DyPtGe2 (Immm): theory against experiment

Volume: calculated: r2SCAN 19.21 Å³/atom | expt.: 19.13 Å³/atom (diffraction); 19.14 Å³/atom (diffraction)